PET-OMat-S (machine-learned potential) predicts that Co3Ni2Si10 (Immm) (+2.4% uniaxial strain along [100]) has a mean atomic volume of 13 Å³ per atom.
MACE-MPA-0 (machine-learned potential) predicts that Co3BiO8 (R-3m) has a mean atomic volume of 12 Å³ per atom.
EAM (force field) gives CuPdCoFe (Pmmm, orthorhombic) (remark: doubtful: it relaxed to a cell whose proportions differ from the given one's by over 8%) a mean atomic volume of 13 Å³ per atom.
LDA predicts that NbTaO<sub>4</sub> (Cmmm, orthorhombic) has a mean atomic volume of 12 Å³ per atom.
LDA gives MgLa2S4 (Fd-3m) (at 1.5 GPa) a mean atomic volume of 27 Å³ per atom.
r²SCAN gives Pd<sub>2</sub>BaGe<sub>2</sub> (I4/mmm, tetragonal) (under 8 GPa pressure) a mean atomic volume of 20 Å³ per atom.
r²SCAN predicts that GaIn<sub>2</sub>Sb<sub>3</sub> (Imm2, orthorhombic) (-3% [010] uniaxial strain) has a mean atomic volume of 33 Å³ per atom.
vdW-DF-C09 gives GaIn<sub>2</sub>Te<sub>4</sub> (P3m1, trigonal) a mean atomic volume of 34 Å³ per atom.
PET-OMAD-S (machine-learned potential) gives hexagonal lithium zinc antimonide (P6<sub>3</sub>mc, hexagonal) a mean atomic volume of 20 Å³ per atom.
PBE gives K₆ZnTe₄ (P6₃mc) (-2% biaxial strain in the (0001) plane) a mean atomic volume of 39 Å³ per atom.
PBE+D3(BJ) gives ReMo<sub>3</sub>S<sub>8</sub> (Pmm2, orthorhombic) (+0.5% [010] uniaxial strain) a mean atomic volume of 17 Å³ per atom.
PBEsol gives Cd<sub>3</sub>HgS<sub>2</sub>Se<sub>2</sub> (P3m1, trigonal) a mean atomic volume of 27 Å³ per atom.
PBEsol predicts that W3MoSi8 (C2/m) (+1.5% biaxial strain in the (010) plane) has a mean atomic volume of 14 Å³ per atom.
MACE-MPA-0 (machine-learned potential) gives Co2Pt2SiGe (P-6m2) (at 4 GPa) a mean atomic volume of 13 Å³ per atom.
PBEsol gives D022 tantalum trialuminide (I4/mmm, tetragonal) a mean atomic volume of 16 Å³ per atom. Measurements on TaAl3 (I4/mmm) find a volume of 15.75 Å³/atom (293 K, diffraction).
PBE predicts that CdCO (I2<sub>1</sub>2<sub>1</sub>2<sub>1</sub>, orthorhombic) (+1% (001) biaxial strain) has a mean atomic volume of 18 Å³ per atom.
PET-OMat-S (machine-learned potential) gives PbCo (Pm-3m, cubic) a mean atomic volume of 18 Å³ per atom.
LDA predicts that SnTiSrBaO<sub>6</sub> (F-43m, cubic) has a mean atomic volume of 13 Å³ per atom.
r²SCAN gives PbTl<sub>4</sub>Te<sub>3</sub> (I4/mcm, tetragonal) (+0.75% (001) biaxial strain) a mean atomic volume of 34 Å³ per atom. In the lab, unstrained PbTl4Te3 (I4/mcm) shows a volume of 31.96 Å³/atom (diffraction).
r²SCAN gives TiNb<sub>2</sub>HfO<sub>8</sub> (Pm, monoclinic) (under 2 GPa pressure) a mean atomic volume of 12 Å³ per atom.
PBE gives ZrTeO<sub>4</sub>F<sub>2</sub> (Pmmm, orthorhombic) a mean atomic volume of 16 Å³ per atom.
LDA gives Al<sub>2</sub>SnCuS<sub>5</sub> (P3m1, trigonal) (under 4 GPa pressure) a mean atomic volume of 17 Å³ per atom.
MACE-MPA-0 (machine-learned potential) gives Cd<sub>2</sub>SSe (P3m1, trigonal) (-3% (0001) biaxial strain) a mean atomic volume of 27 Å³ per atom.
PET-OMat-S+D3(BJ) (machine-learned potential) gives MoWS<sub>3</sub>Se (Cm, monoclinic) (-3% (100) biaxial strain) a mean atomic volume of 17 Å³ per atom.